Calculated properties

- In4NP2As (space group R3m), at 6 GPa: DFT (r2SCAN) density of states within about 0.2 eV of the Fermi level 0.062 states/eV per atom
- tetragonal GaAl8 (space group I4/mmm, No. 139): DFT (r2SCAN) density of states within about 0.2 eV of the Fermi level 0.379 states/eV per atom
- tetragonal Rh2LaBaGe2 (space group P4mm, No. 99): r²SCAN+SOC density of states within about 0.2 eV of the Fermi level 0.593 states/eV per atom
- tetragonal VCdAg2Te4 (space group I-42m, No. 121), uniaxially strained by -0.5% along [001]: HISS (remark: doubtful: it relaxed to a cell whose proportions differ from the given one's by over 8%) density of states within about 0.2 eV of the Fermi level 0.256 states/eV per atom, spin polarisation near the Fermi level 76.92 %, largest spin moment on one atom 2.091 μB, energy relative to the unstrained cell 0.073 meV/atom, uniaxial stress, positive in tension -0.119 GPa
- FeB-type TiSi (space group Pnma): DFT (r2SCAN) density of states within about 0.2 eV of the Fermi level 0.277 states/eV per atom
- HfGe (space group Fm-3m): DFT (PBEsol) density of states within about 0.2 eV of the Fermi level 0.267 states/eV per atom, mean Fermi velocity 4.941 10⁵ m/s, Drude plasma energy (mean over directions) 2.828 eV, resistivity times mean free path, ρλ (mean over directions) 32.89 10⁻¹⁶ Ω m²
- tetragonal Zr2LaBaO5 (space group P4/mmm, No. 123), lattice parameters set to BaLaTi2O5 values: r²SCAN+D3(BJ)-ATM density of states within about 0.2 eV of the Fermi level 0.157 states/eV per atom
- cubic NiCo (space group Pm-3m, No. 221): r²SCAN+SOC density of states within about 0.2 eV of the Fermi level 1.123 states/eV per atom, largest spin moment on one atom 1.976 μB, largest orbital moment on one atom, in size 0.084 μB; vs lab value: NiCo (alloy, Fm-3m): ordered moment 1.8 μB (for Co, neutron diffuse scattering)